{"compound": "Ba2BiTaO6", "space_group": "#123", "method": "DFT-PBE", "volume per atom [A^3/atom]": 16}
{"compound": "Ti2Ga", "space_group": "P63/mmc", "method": "DFT-PBE", "volume per atom [A^3/atom]": 16, "experimental value": "volume 16.15 Å³/atom (diffraction)"}
{"compound": "W2S3Te", "space_group": "Pmn21", "method": "vdW-DF2", "effective mass of electrons [mₑ]": 0.58}
{"compound": "ordered Hf0.5Ti0.5GeSi", "space_group": "#5", "method": "MACE-MPA-0 (machine-learned potential)", "volume per atom [A^3/atom]": 16}
{"compound": "MgLa2TiO6", "space_group": "P21/c", "method": "PET-MAD-S 1.6 (machine-learned potential)", "volume per atom [A^3/atom]": 12, "experimental value": "volume 12.10 Å³/atom (diffraction)"}
{"compound": "CsTlSnF6", "space_group": "P3m1", "method": "DFT-PBEsol", "remark": "doubtful", "hole conductivity effective mass (directional harmonic mean) [mₑ]": 3.193}
{"compound": "Pd3Te", "space_group": "#225", "method": "DFT-PBEsol", "density of states within about 0.2 eV of the Fermi energy [states/eV per atom]": 0.430, "average Fermi velocity [10⁵ m/s]": 6.895}
{"compound": "KH2PO3S", "space_group": "#8", "system": "(100)-plane biaxial strain: +1%", "method": "HSE06@PBE", "theoretical bandgap energy [eV]": 5.9}